Simulation summary

Crystal & Symmetry & System & Functional & Result & expt. \\
\hline
Cd₄S₃Te & Amm2 & +1% biaxial strain in the (010) plane & PBE & length of lattice vector a 4.362 Å; b 8.568 Å; unit-cell edge length c 12.32 Å; density 4.859 g cm⁻³; mean nearest-neighbour distance 2.614 Å; smallest first-neighbour distance of sulfur 2.561 Å & - \\
CdI2-type magnesium iodide & - & -1.6% biaxial strain in the (0001) plane & r²SCAN+D3(BJ) & length of lattice vector a 4.087 Å; unit-cell edge length c 6.962 Å; density 4.585 g cm⁻³; mean nearest-neighbour distance 2.902 Å; smallest first-neighbour distance of magnesium 2.902 Å; longest Mg–neighbour distance in the first coordination sphere 2.902 Å & unstrained MgI2 (CdI2 type, P-3m1): a = 4.14, c = 6.9 Å; unstrained MgI2 (hexagonal, P-3m1): density 4.43 g/cm³ \\
AlBN2 & P3m1 & -2.4% biaxial strain in the (0001) plane & PBEsol & length of lattice vector a 2.783 Å; unit-cell edge length c 4.705 Å; density 3.463 g cm⁻³; mean nearest-neighbour distance 1.627 Å; smallest first-neighbour distance of aluminum 1.781 Å; longest Al–neighbour distance in the first coordination sphere 1.889 Å & - \\
TaNbIr₂ & P4/mmm & +0.8% biaxial strain in the (001) plane & PBEsol & length of lattice vector a 2.870 Å; unit-cell edge length c 7.645 Å; density 17.36 g cm⁻³; mean nearest-neighbour distance 2.783 Å; smallest first-neighbour distance of tantalum 2.779 Å; longest Ta–neighbour distance in the first coordination sphere 2.870 Å & - \\
GdOs₂As₂ & P4/nmm & - & PBE+U & length of lattice vector a 4.315 Å; unit-cell edge length c 9.807 Å & - \\
ReIrCu₂N₆ & R3̄ & at 16 GPa & PBEsol & length of lattice vector a 5.012 Å; unit-cell edge length c 13.17 Å; density 10.25 g cm⁻³; mean nearest-neighbour distance 1.909 Å; smallest first-neighbour distance of rhenium 1.951 Å; longest Re–neighbour distance in the first coordination sphere 1.951 Å & - \\
AuCuSn2 & Pmma & - & PBEsol & length of lattice vector a 5.327 Å; b 4.216 Å; unit-cell edge length c 7.311 Å; density 10.07 g cm⁻³; mean nearest-neighbour distance 2.674 Å; smallest first-neighbour distance of gold 2.664 Å & - \\
NiCu₂Al & P2/m & - & PBE & length of lattice vector a 4.232 Å; b 2.734 Å; unit-cell edge length c 4.374 Å; density 7.231 g cm⁻³; mean nearest-neighbour distance 2.519 Å; interaxial angle β in the conventional cell 105.1 deg & - \\
ZrHfO4 & P-4m2 & - & LDA & length of lattice vector a 3.544 Å; unit-cell edge length c 5.096 Å; density 8.658 g cm⁻³; mean nearest-neighbour distance 2.062 Å & - \\
2H-germanium & - & -2.4% biaxial strain in the (0001) plane & PBEsol & length of lattice vector a 3.910 Å; unit-cell edge length c 6.663 Å; density 5.469 g cm⁻³; mean nearest-neighbour distance 2.419 Å; smallest first-neighbour distance of germanium 2.419 Å; longest Ge–neighbour distance in the first coordination sphere 2.462 Å & Ge (P63/mmc): a = 3.986, c = 6.577 Å (nanostructure, synchrotron X-ray diffraction); unstrained Ge (fcc, Fd-3m): density 5.32 g/cm³ (293 K) \\
AlB3N4 & Pmm2 & - & rev-vdW-DF2 & length of lattice vector a 2.644 Å; b 6.653 Å; unit-cell edge length c 4.713 Å; density 2.312 g cm⁻³; mean nearest-neighbour distance 1.502 Å & - \\
C & Fd-3m & - & PBEsol & length of lattice vector a 3.557 Å; density 3.546 g cm⁻³; mean nearest-neighbour distance 1.540 Å; smallest first-neighbour distance of carbon 1.540 Å; longest C–neighbour distance in the first coordination sphere 1.540 Å & a = 3.559 Å (diamond), density 3.51 g/cm³ (cubic) \\